Calculated properties

## LiHfAu4 (C2/m)
r²SCAN with the coupling to phonons results
linear specific heat coefficient at the r2SCAN level: 6.88 mJ/(mol K²)

## HfTiN (P3m1), (01-11) surface
DFT (r2SCAN) results
surface formation energy: 1.73 J/m^2

## orthorhombic perovskite HoGaO3
r²SCAN+rVV10 results
remark: 4f moments left out
net magnetic moment μ: 0.00 Bohr magnetons per atom

## MgZrAg (P4/nmm)
DFT (r2SCAN) results
ρph(300 K) along the best-conducting direction (r2SCAN, SOC-corrected where applicable): 9.29 uOhm cm

## monoclinic BiAl(BO3)2 (No. 5), gap: HSE06, wavelength: 589, thickness: 500
r²SCAN with independent particles and HSE06's gap, where absorption reaches 1 per μm results
remark: by direct transitions alone, 0.30 eV above the indirect gap
photon energy at which the absorption coefficient reaches 1 μm⁻¹: 5.94 eV

## tetragonal IrAl5 (No. 140), wavelength: 633, thickness: 10
DFT (r2SCAN) results
plasma energy (minimum over polarisation directions): 2.46 eV
ratio of the second-largest to the largest principal plasma energy: 1
633 nm reflectivity: 52 %
localised surface plasmon Q factor (−ε1/ε2) for 633 nm light: 0.00
CIE 1976 lightness (L*): 78
color coordinate a*: 0.00

## B1 LuN, temperature: 300
PET-MAD, anharmonic (SCPH), on a structure that the potential relaxed and DFT didn't results
minimum static SCPH frequency in the supercell at 300 K with a machine-learning interatomic potential: 70 cm^-1
lowest static phonon frequency among unit-cell-doubling modes at 300 K from SCPH using a machine-learning interatomic potential: 105 cm^-1
static frequency of the lowest-lying zone-centre optic mode, provided it is polar, at 300 K by SCPH with a machine-learning interatomic potential: 320 cm^-1
σ^A (300 K, SCPH, MLIP, incl. zero-point motion): 0.15
vibrational free energy at 300 K from SCPH with a machine-learned potential: 21.6 meV/atom
dynamical stabilization temperature (SCPH, machine-learned potential): 0.0 K

## rhombohedral Mg4Se3S (No. 160)
evGW0 from r²SCAN results
minimum direct band gap (evGW0): 4.88 eV

## MgSn3 (Pm-3m)
DFT (r2SCAN) results
net magnetic moment μ: 0.00 Bohr magnetons per atom

## AgSb3 (R-3m)
r²SCAN+rVV10 results
net magnetic moment μ: 0.00 Bohr magnetons per atom

## RbOs2O6 (Fd-3m), pH: 7
a Pourbaix diagram (r²SCAN, with tabulated energies of ions and oxides) results
Pourbaix decomposition energy at pH 7 and 1.23 V: 0.18 eV per atom
atomic fraction lost to dissolution or gas evolution at pH 7 and 1.23 V (excluding O and H): 100 %
volume of O-bearing solid corrosion products normalized to the volume of material consumed (pH 7, 1.23 V): 0.0

## tetragonal BeGeSb2 (No. 122)
r²SCAN+rVV10 results
formation energy: 0.02 eV per atom

## monoclinic Ba2VO4 (No. 14)
DFT (r2SCAN) results
density: 5.35 g/cm^3
formation energy ΔEcp relative to the most competing phases: -7 meV/atom
E_coh per atom: 5.86 eV per atom

## tetragonal Nb2Cu (No. 129)
DFT (r2SCAN) results
density: 8.59 g/cm^3
formation energy ΔEcp relative to the most competing phases: 58 meV/atom
E_coh per atom: 5.52 eV per atom
DOS at EF: 0.70 per eV per atom

## ilmenite-type MgSnO3
DFT (r2SCAN) results
formation energy: -2.31 eV per atom

## cubic Ti3GaC4 (No. 221)
DFT (r2SCAN) results
average volume per atom: 10.3 Å3/atom